DFT results

When B2 MgSc (space group Pm-3m) is calculated with PBE, the volume is 24 Å³ per atom.
We ran PET-MAD-S 1.6+D3(BJ) (machine-learned potential) on rhombohedral calcium tungsten oxide (Ca<sub>3</sub>WO<sub>6</sub>) (space group R-3) and found that its volume is 14 Å³ per atom. Experiment gives Ca3WO6 (P21/c) a volume of 12.91 Å³/atom (diffraction).
We ran MACE-MPA-0+D3(BJ) (machine-learned potential) on cubic LaSnAlTiO<sub>6</sub> (space group F-43m) (+2% uniaxial strain along [111]) and found that its volume is 12 Å³ per atom.
We ran MACE-MPA-0 (machine-learned potential) on orthorhombic silver palladium oxide (Ag<sub>2</sub>PdO<sub>2</sub>) (space group Immm) (+1.2% biaxial strain in the (001) plane) and found that its volume is 15 Å³ per atom. Measurements on unstrained Ag2PdO2 (Immm) find a volume of 13.56 Å³/atom (diffraction).
We ran PET-OMAD-S (machine-learned potential) on PdPtGeSi (space group Pm) and found that its volume is 15 Å³ per atom.
We ran WC on trigonal GeSi<sub>5</sub> (space group P3m1) and found that its volume is 20 Å³ per atom.
When rhombohedral barium bismuth tantalum oxide (Ba<sub>2</sub>BiTaO<sub>6</sub>) (space group R-3) is calculated with MACE-MPA-0 (machine-learned potential), the volume is 16 Å³ per atom.
When rhombohedral lithium calcium cadmium germanide (Li<sub>4</sub>CaCdGe<sub>2</sub>) (space group R-3m) is calculated with PBEsol, the volume is 17 Å³ per atom.
When trigonal Hg<sub>3</sub>SO<sub>6</sub> (space group P3<sub>1</sub>21) (+2.4% biaxial strain in the (0001) plane) is calculated with r2SCAN+D3(BJ), the volume is 15 Å³ per atom. In the lab, unstrained Hg3SO6 (P31) shows a volume of 14.37 Å³/atom (diffraction).
When trigonal Ga<sub>8</sub>Te<sub>4</sub>Se<sub>3</sub>S (space group P3m1) is calculated with PBE+D3(BJ), the volume is 27 Å³ per atom.
When tetragonal Mn-Fe-Pt-Ni compound MnFePtNi (space group P4mm) is calculated with PET-OMat-S (machine-learned potential), the volume is 13 Å³ per atom.
When cubic La-In compound LaIn<sub>3</sub> (space group Pm-3m) is calculated with LDA+U, the volume is 25 Å³ per atom.
When monoclinic strontium lead tin oxide (Sr<sub>2</sub>PbSnO<sub>6</sub>) (space group C2/m) is calculated with PBE, the volume is 15 Å³ per atom.
We ran SevenNet-l3i5+D3(BJ) (machine-learned potential) on rhombohedral In<sub>2</sub>SeS (space group R3m) and found that its volume is 28 Å³ per atom.
When Hf2Ti2VN5 (space group C2/m) (-1% biaxial strain in the (001) plane) is calculated with r2SCAN, the volume is 10 Å³ per atom.
We ran PBEsol on rutile HfO2 (space group P42/mnm) (-0.8% biaxial strain in the (001) plane) and found that its volume is 12 Å³ per atom. Experimentally, unstrained HfO2 (P21/c) has a volume of 11.53 Å³/atom (diffraction).
We ran PBE on rhombohedral Ru<sub>4</sub>Ge<sub>3</sub>Si (space group R3) (-2% biaxial strain in the (0001) plane) and found that its volume is 14 Å³ per atom.
When MgAl2O4 (space group Imma) (+2.4% biaxial strain in the (010) plane) is calculated with r2SCAN+D4, the volume is 10 Å³ per atom. Measurements on unstrained MgAl2O4 (Fd-3m) find a volume of 9.87 Å³/atom (diffraction).
We ran r2SCAN on Sc2Ti2O7 (space group C2/m) and found that its volume is 13 Å³ per atom.
When cubic sodium magnesium telluride (Na<sub>2</sub>Mg<sub>3</sub>Te<sub>4</sub>) (space group P-43m) is calculated with WC, the volume is 34 Å³ per atom.
When orthorhombic Hg<sub>5</sub>SSe<sub>3</sub>Te (space group Imm2) is calculated with r2SCAN+rVV10, the volume is 29 Å³ per atom.
We ran r2SCAN on SrPd2P2 (space group I4/mmm) and found that its volume is 18 Å³ per atom. When it is measured, the volume is 17.48 Å³/atom (diffraction).
When tetragonal cerium oxide (CeO<sub>2</sub>) (space group P4<sub>2</sub>/mnm) is calculated with PET-OMat-S (machine-learned potential), the volume is 16 Å³ per atom. Measurements on CeO2 (Fm-3m) find a volume of 13.19 Å³/atom (295 K, diffraction).
We ran MACE-MPA-0 (machine-learned potential) on orthorhombic Lu-V-In compound LuVIn (space group Fmm2) (+1.5% biaxial strain in the (010) plane) and found that its volume is 22 Å³ per atom.
We ran WC on cubic barium lead tin oxide (Ba<sub>2</sub>PbSnO<sub>6</sub>) (space group Fm-3m) and found that its volume is 15 Å³ per atom.
We ran r2SCAN on rhombohedral lanthanum lutetium aluminum oxide (LaLuAl<sub>2</sub>O<sub>6</sub>) (space group R32) and found that its volume is 10 Å³ per atom.
We ran r2SCAN on rhombohedral Ge<sub>4</sub>Te<sub>3</sub>Se (space group R3m) and found that its volume is 27 Å³ per atom.
We ran vdW-DF on monoclinic Al<sub>4</sub>S<sub>3</sub>Se<sub>3</sub> (space group P2/m) and found that its volume is 22 Å³ per atom.
We ran PET-OMAD-S (machine-learned potential) on LaAlP2 (space group P3m1) and found that its volume is 27 Å³ per atom.
When HfCo2PdSi4 (space group Pm) (-0.75% biaxial strain in the (010) plane) is calculated with PBE, the volume is 14 Å³ per atom.
When tetragonal calcium nickel phosphide (CaNi<sub>2</sub>P<sub>2</sub>) (space group I4/mmm) is calculated with PBE, the volume is 15 Å³ per atom.
We ran SevenNet-0+D3(BJ) (machine-learned potential) on trigonal W<sub>4</sub>Se<sub>5</sub>Te<sub>3</sub> (space group P3m1) (-1% uniaxial strain along [1-100]) and found that its volume is 22 Å³ per atom.